| Formula | Space group | Case | Method | Result | expt. |
|---|---|---|---|---|---|
| WNbC | No. 129 | point defect Ta_Nb, 1 in 8 | r²SCAN | lattice constant a 3.207 Å; cell parameter along the c axis 7.643 Å; average of the 5 shortest interatomic distances from the doping site 2.233 Å; atomic volume change ΔΩ/Ω_0 -0.104 % | - |
| anatase TiO2 | - | - | GGA-PBE | lattice constant a 3.799 Å; cell parameter along the c axis 9.701 Å; ρ 3.789 g cm⁻³; nearest-neighbor distance averaged over all atoms 1.946 Å; mean interatomic distance between titanium and its 6 nearest neighbouring atoms 1.965 Å | a = 3.78, c = 9.52 Å (anatase), density 3.79 g/cm³ (anatase, single crystal) |
| alpha-Ge3N4 | - | point defect O_N (site 4 of 4), 1 in 16 | GGA-PBEsol | lattice constant a 8.309 Å; cell parameter along the c axis 6.040 Å; average of the 3 shortest interatomic distances from the doping site 1.926 Å; atomic volume change ΔΩ/Ω_0 2.087 % | - |
| Pt2SrBaAs2 | No. 164 | - | GGA-PBEsol | lattice constant a 4.270 Å; cell parameter along the c axis 9.246 Å | - |
| MgFeO2 | R-3m | - | GGA-PBEsol | lattice constant a 2.951 Å; cell parameter along the c axis 14.96 Å; ρ 4.951 g cm⁻³; nearest-neighbor distance averaged over all atoms 2.094 Å; shortest interatomic contact 2.076 Å | - |
| In2SbBi | - | sheet | GGA-PBEsol | lattice constant a 4.770 Å; vertical distance between the top and bottom atoms 13.54 Å | - |
| ZrHfN2 | No. 187 | point defect P_N, 1 in 18 | LDA | lattice constant a 3.153 Å; cell parameter along the c axis 5.433 Å; average of the 6 shortest interatomic distances from the doping site 2.397 Å; atomic volume change ΔΩ/Ω_0 2.872 % | - |
| ReMn5Pt2 | P4/mmm | - | GGA-PBE | lattice constant a 3.775 Å; cell parameter along the c axis 7.357 Å | - |
| ZnCd3Se4 | No. 156 | point defect As_Se (site 1 of 4), 25% As | GGA-PBEsol | lattice constant a 4.120 Å; cell parameter along the c axis 14.26 Å; average of the 4 shortest interatomic distances from the doping site 2.625 Å; atomic volume change ΔΩ/Ω_0 -1.347 % | - |
| Ge4S2SeTe | Pm | Ga substituting for Ge (next to 2 S and 1 Se), 12.5% Ga | r²SCAN+rVV10 | lattice constant a 4.410 Å; lattice parameter b 3.827 Å; cell parameter along the c axis 10.98 Å; average of the 3 shortest interatomic distances from the doping site 2.582 Å; atomic volume change ΔΩ/Ω_0 -2.210 % | - |
| HfWS2Te2 | No. 187 | - | rev-vdW-DF2 | lattice constant a 3.522 Å; cell parameter along the c axis 13.07 Å | - |
| Al8P2As3Sb3 | No. 156 | - | GGA-PBE | lattice constant a 4.133 Å; cell parameter along the c axis 27.27 Å | - |
| Al4NiRhRu2 | No. 65 | - | GGA-PBEsol | lattice constant a 5.934 Å; lattice parameter b 11.66 Å; cell parameter along the c axis 2.976 Å; ρ 7.607 g cm⁻³; nearest-neighbor distance averaged over all atoms 2.531 Å; mean interatomic distance between nickel and its 14 nearest neighbouring atoms 2.728 Å | - |
| GaInP2 | No. 8 | - | GGA-PBEsol | lattice constant a 13.25 Å; lattice parameter b 3.988 Å; cell parameter along the c axis 11.34 Å; ρ 4.532 g cm⁻³; nearest-neighbor distance averaged over all atoms 2.398 Å; β angle of the conventional unit cell 115.3 degrees | - |
| Ga2In3P3As2 | No. 8 | point defect Sn_In (site 2 of 3), 1 in 9 | GGA-PBE | lattice constant a 7.255 Å; lattice parameter b 4.184 Å; cell parameter along the c axis 17.07 Å; average of the 4 shortest interatomic distances from the doping site 2.619 Å; atomic volume change ΔΩ/Ω_0 1.198 % | - |
| BaSrS2O6 | Pm | - | LDA | lattice constant a 4.473 Å; lattice parameter b 5.298 Å; cell parameter along the c axis 6.328 Å; β angle of the conventional unit cell 106.1 degrees | - |
| BiSb3Te6 | - | isolated sheet | GGA-PBEsol | lattice constant a 4.261 Å; lattice parameter b 7.392 Å; vertical distance between the top and bottom atoms 7.409 Å | - |
| BiPbFe6 | No. 187 | - | GGA-PBEsol | lattice constant a 5.649 Å; cell parameter along the c axis 4.234 Å; ρ 10.66 g cm⁻³; nearest-neighbor distance averaged over all atoms 2.514 Å; mean interatomic distance between lead and its 12 nearest neighbouring atoms 2.829 Å | - |
| Al2Ti5C3 | No. 166 | - | LDA | lattice constant a 3.023 Å; cell parameter along the c axis 47.78 Å | a = 3.064, c = 48.23 Å (powder, X-ray diffraction) |
| Pt3SSe3Te2 | No. 156 | point defect Sb_Se (site 3 of 3), 1 in 12 | PBE+D3(BJ) | lattice constant a 3.855 Å; cell parameter along the c axis 14.62 Å; average of the 3 shortest interatomic distances from the doping site 2.652 Å; atomic volume change ΔΩ/Ω_0 0.687 % | - |
| Ti8CN3 | No. 65 | point defect O_N (site 2 of 2), 1 in 6 | GGA-PBEsol | lattice constant a 6.957 Å; lattice parameter b 6.964 Å; cell parameter along the c axis 6.051 Å; average of the 6 shortest interatomic distances from the doping site 2.071 Å; atomic volume change ΔΩ/Ω_0 -0.137 % | - |
| Mg2SSe | P-4m2 | Sb substituting for Se, 1 in 8 | r²SCAN | lattice constant a 4.102 Å; cell parameter along the c axis 5.891 Å; average of the 4 shortest interatomic distances from the doping site 2.753 Å; atomic volume change ΔΩ/Ω_0 1.888 % | - |
| Al2NiRu | No. 123 | - | GGA-PBE | lattice constant a 3.003 Å; cell parameter along the c axis 5.726 Å | - |
| Hf6ZrC4N3 | R3m | - | GGA-PBEsol | lattice constant a 3.237 Å; cell parameter along the c axis 55.34 Å | - |